Simulation summary

With r²SCAN+rVV10, we obtain for AlClO [Pmmn, #59] a formation energy from the elements of -2.69 eV atom⁻¹. Measurements on AlClO (Pmmn) find a formation enthalpy of -794.8 kJ/mol (powder, 298 K, solution calorimetry).
Calculations on TlMgCl3 [P63/mmc] with r²SCAN+rVV10 yield a ρ_calc of 4.48 g/cm^3, a ΔE vs. competing phases of 26 meV per atom and an E_coh per atom of 3.45 eV atom⁻¹.
Calculations on CsO8TaV2 [P2_1/m, #11] with r2SCAN meta-GGA yield a formation energy from the elements of -2.74 eV atom⁻¹.
Calculations on Sb dissolved in Cu at 380°C under −1.5 GPa with PBEsol barriers and modes in the five-frequency model (remark: positive pressure is hydrostatic tension) yield a log10 solute diff. coeff. (cm2/s) of -15.86.
Calculations on CuNdNiSi2 [I-4m2, #119] with r2SCAN meta-GGA yield an average volume per atom of 16.0 Å³ per atom.
Calculations on Br6Pb2Pd [P2_1/c, #14] with r²SCAN+rVV10 yield a ρ_calc of 6.35 g/cm^3, a ΔE vs. competing phases of 1 meV per atom and an E_coh per atom of 3.01 eV atom⁻¹.
With r²SCAN (on a learned potential's structures, which DFT didn't relax again where its forces were small, with any size correction from that potential's own relaxations), we obtain for Br3Ca3P [Pm-3m, #221] (ion: Ca, by: vacancy, directions: 3) a migration barrier Em for 3D Ca diffusion by the vacancy mechanism of 1.12 eV.
Calculations on the Cl2O8Pb3V2 (100) surface [P2/c, #13] with HSE06, with the vacuum from r²SCAN+rVV10 yield an E_vac − E_VBM (HSE06) of 7.89 eV and an E_vac − E_CBM (HSE06, most stable face) of 6.00 eV.
Calculations on WS2 (dopant: Nb, doping density: 10^20.6/cm³, growth: 800 °C at anion share 1) with VASP (PBEsol with hybrid band edges) (remark: in holes, at the solubility limit) yield a doping limit in cm⁻³ (log10) of 19.61.
With r2SCAN meta-GGA, we obtain for B2 GaNi a ρ_calc of 8.95 g/cm^3, a ΔE vs. competing phases of 40 meV per atom, an E_coh per atom of 4.11 eV atom⁻¹ and a density of states at the Fermi energy of 0.40 per eV per atom.
With r2SCAN meta-GGA, we obtain for AsCuEu2F2 [R3m, #160] (remark: the magnetic order is undecided) a net spin moment of 2.33 μB/atom.
With r2SCAN meta-GGA, we obtain for ordered In0.25Ga0.75N [Pmn2_1, #31] an average volume per atom of 12.3 Å³ per atom.
With r²SCAN+rVV10, we obtain for BiO2Tl [P2_1/m, #11] a formation energy from the elements of -1.07 eV atom⁻¹.
Calculations on the (011) surface of SmPd2Au3 [Imm2] with RPBE yield a dissociative chemisorption energy of CH4 with fragments on neighbouring sites at the RPBE level of 1.13 eV.
Calculations on RuSiY [Pnma, #62] with r2SCAN meta-GGA yield a formation energy from the elements of -0.86 eV atom⁻¹.
Calculations on LuNiSn [Pnma, #62] with r2SCAN meta-GGA yield a ρ_calc of 10.16 g/cm^3, a ΔE vs. competing phases of -47 meV per atom, an E_coh per atom of 4.74 eV atom⁻¹ and a density of states at the Fermi energy of 0.45 per eV per atom.